Simulation summary

At the HSEsol level, Pb3WS6 (Fm-3m) (on the lattice of Ba3WS6) shows a calculated band gap of 0.3 eV.
According to PET-OMat-S (machine-learned potential), TaVO5 (P21/m) (-1.5% biaxial strain in the (010) plane) has a volume of 13 Å³ per atom. In the lab, unstrained TaVO5 (Pnma) shows a volume of 16.19 Å³/atom (diffraction).
At the PET-OMat-S (machine-learned potential) level, BiGeSbTe4 (I-4m2) (remark: without LO-TO splitting) shows a highest zone-center phonon of 121 cm⁻¹.
At the PBE level, BeZnSe2 (P3m1) shows a lattice constant a of 3.849 Å, a lattice constant c of 6.374 Å, a density of 4.718 g/cm³, a mean distance to the nearest neighbour of 2.309 Å, a shortest distance from Se to its first shell of neighbours of 2.240 Å and a longest distance from Se to its first shell of neighbours of 2.466 Å.
According to PET-OMAD-S (machine-learned potential), MgCd2 (Fd-3m) has a formation energy of 0.0 eV per atom.
At the PBEsol level, DyRh3C (Pm-3m) shows a magnetic moment of 1.0 μB per atom.
At the PBE+D3(BJ) level, ordered W0.5Mo0.5Te2 (Pm) shows a formation energy of -0.2 eV per atom.
According to GW (G₀W₀@PBE), CuPt-ordered Ga0.5Al0.5As (R3m) (at 0.5 GPa) has a calculated band gap of 1.5 eV.
According to WC, K3TaO8 (I-42m) (+1.5% biaxial strain in the (001) plane) has an electron effective mass of 1.49 electron masses.
At the r2SCAN level, MoTiCN (Pm) shows a volume of 10 Å³ per atom.
At the SevenNet-l3i5 (machine-learned potential) level, Hf2ZrNbO8 (Pmm2) (+1.5% uniaxial strain along [100]) shows a volume of 11 Å³ per atom.
According to SevenNet-l3i5 (machine-learned potential), MnCoAgSn (F-43m) (+1.6% uniaxial strain along [111]) has an energy relative to the unstrained cell of 1.148 meV/atom and a uniaxial stress, positive in tension of 1.425 GPa.